Simulation summary

r2SCAN run on SrSiF6 in Fm-3m finished: bulk modulus = 58 GPa
r2SCAN run on perovskite GdVO3 finished: heat of formation = -3.3 eV/atom
r2SCAN run on half-Heusler TiPtSn finished: mean atomic volume = 20 Å3/atom; vs observed: volume 19.48 Å³/atom (diffraction)
r2SCAN run on Fe5Al3B2 in P4/mbm finished: heat of formation = -0.2 eV/atom
r2SCAN run on B1 NaCl (2 1 0) surface finished: γ_surf = 0.3 J m-2; vs observed: NaCl (Fm-3m): surface energy 0.3 J/m² (single crystal)
r2SCAN+U run on CuFe2V3O12 in P-1 finished: rigidity modulus = 40 GPa, elastic modulus (E) = 106 GPa
r2SCAN with spin-orbit coupling run on BiTa2O6F in Imma finished: VB-edge spin splitting Δv from r2SCAN = 0.000 meV, linear spin-splitting coefficient at the valence band maximum (r2SCAN) = 0.00 eV Å, r2SCAN Rashba fraction of the VBM spin texture = 0.00 %, conduction-band-edge spin splitting calculated with r²SCAN = 0.000 meV, coefficient of the k-linear term in the conduction-band-edge spin splitting calculated with r2SCAN = 0.00 eV Å
r2SCAN run on Zr5NiSb3 in P6_3/mcm finished: rigidity modulus = 69 GPa, elastic modulus (E) = 174 GPa
r2SCAN run on kappa-Co3AlC finished: net magnetization = 0.6 μB/atom
r2SCAN run on orthorhombic Mo2C finished: mean atomic volume = 12 Å3/atom
HSE06 run on double perovskite La2MgGeO6 finished: computed direct band gap = 6.11 eV, computed band gap including spin-orbit coupling = 5.98 eV
r2SCAN run on Na2La2Ti3O10 in I4/mmm finished: net magnetization = 0.0 μB/atom